DFT results

Sr2OBr2 (space group Ibam, orthorhombic)
functional: GGA-PBEsol
enthalpy of formation: -2.54 eV atom⁻¹

TaWTi2C4 (space group P3m1)
functional: PET-OMat-S (machine-learned potential)
frequency of the lowest Γ-point optical mode (negative values denote imaginary frequencies): 78.51 cm⁻¹

LaAuSb (space group P3m1)
functional: r²SCAN
remark: without LO-TO splitting
maximum zone-center phonon frequency (no LO-TO splitting): 155 cm⁻¹

Pd3MgIn2 (space group P-3m1, trigonal)
functional: HSEsol
remark: doubtful: it includes the strain energy of another functional's geometry
energy relative to the composition-weighted average of PdIn and PdMg in their Pm-3m forms: -49.15 meV atom⁻¹

TaWMo (space group Amm2, orthorhombic)
functional: HSE06
computed bandgap: 0.00 eV

BaPb2F6 (space group Immm, orthorhombic), at a pressure of 2.5 GPa
functional: r²SCAN
atomic volume: 17.5 Å3/atom

CsBaN3O6 (space group R3)
functional: HSE06
remark: without LO-TO splitting
maximum zone-center phonon frequency (no LO-TO splitting): 1431 cm⁻¹

Al7P4Sb3 (space group R3m, rhombohedral)
functional: HISS
computed bandgap: 1.03 eV

Ti3Ni3GeSi2 (space group P-62m)
functional: MS2
remark: doubtful: it includes the strain energy of another functional's geometry
enthalpy of formation: -0.71 eV atom⁻¹

PtPd2Tl (space group C2/m, monoclinic)
functional: HSE06
computed bandgap: 0.00 eV

Ti4InMgC2 (space group P-6m2, hexagonal)
functional: r²SCAN
atomic volume: 15.2 Å3/atom

TiCu4Al3 (space group I4/mmm, tetragonal)
functional: r²SCAN
remark: without LO-TO splitting
maximum zone-center phonon frequency (no LO-TO splitting): 337 cm⁻¹

Li2PdIn (space group F-43m, cubic)
functional: GGA-PBEsol
bulk resistivity at room temperature: 8.2 uOhm cm

YN (space group P6_3/mmc, hexagonal)
functional: GGA-PBEsol
atomic volume: 16.8 Å3/atom
experiment: YN (Fm-3m): volume 14.65 Å³/atom (diffraction)

Zn4SSe2Te (space group C2/m)
functional: r²SCAN
density: 6.126 g/cm³
mean nearest-neighbour distance: 2.563 Å
lattice parameter a: 12.71 Å
lattice constant b: 3.761 Å
cell parameter along the c axis: 6.677 Å
∠(a, c) of the conventional cell: 100.3 °

LiZnN (space group F-43m, cubic)
functional: GGA-PBEsol
atomic volume: 9.6 Å3/atom
experiment: volume 9.67 Å³/atom (diffraction)

Ga4BAs5 (space group I-4m2, tetragonal), uniaxial strain ∥ [100]: +2%, transverse dimensions constant
functional: GGA-PBEsol
computed minimum direct band gap: 0.284 eV

Li2TlSbO4 (space group I-42m, tetragonal), using the Li2TlAsO4 cell parameters
functional: HISS+SOC
computed bandgap: 2.88 eV

Al2S2Te (space group I4_1md, tetragonal)
functional: r²SCAN
enthalpy of formation: -1.05 eV atom⁻¹

4H-Ag, uniaxial strain ε = +2.4% along [11-20]
functional: MACE-MPA-0 (machine-learned potential)
remark: without LO-TO splitting
maximum zone-center phonon frequency (no LO-TO splitting): 146 cm⁻¹

YTlSTe (space group R3m, rhombohedral)
functional: rMGGAC
electron effective mass m*: 1.01 m0

B19 TiAu (space group Pmma, orthorhombic), (100) biaxial strain, ε = -2%
functional: HSE06
computed bandgap: 0.00 eV

NaPSSe2 (space group Immm, orthorhombic)
functional: PET-OMAD-S (machine-learned potential)
atomic volume: 25.6 Å3/atom

SiF3 (space group Fm-3m, cubic)
functional: GGA-PBEsol
enthalpy of formation: -2.61 eV atom⁻¹

Zr3Au (space group P4/mmm, tetragonal)
functional: r²SCAN
Debye temperature Θ_D from the average sound velocity: 268.3 K

TaNb5Fe2 (space group I4/mmm, tetragonal)
functional: r²SCAN
net magnetization: 0.20 μB per atom

β-cristobalite SiO2 (space group I-42d, tetragonal), uniaxial strain ε = +2% along [100]
functional: Tersoff (force field)
atomic volume: 16.1 Å3/atom
experiment: unstrained SiO2 (P3121): volume 12.56 Å³/atom (diffraction)

LiCaN (space group P4_2/mmc, tetragonal)
functional: r²SCAN
atomic volume: 15.4 Å3/atom

SrPt2SiAl (space group I-4m2, tetragonal), using the SrPt2GaAl cell parameters
functional: rev-vdW-DF2
computed bandgap: 0.00 eV

Be3Zn3S5Se (space group P3m1, trigonal)
functional: r²SCAN
atomic volume: 17.5 Å3/atom

Mg3Cu2Ag3 (space group P-62m, hexagonal)
functional: OFR2
N(E) within ~0.2 eV of E_F: 0.328 states/eV per atom

L12 NiAu3
functional: MACE-MPA-0 (machine-learned potential)
atomic volume: 16.3 Å3/atom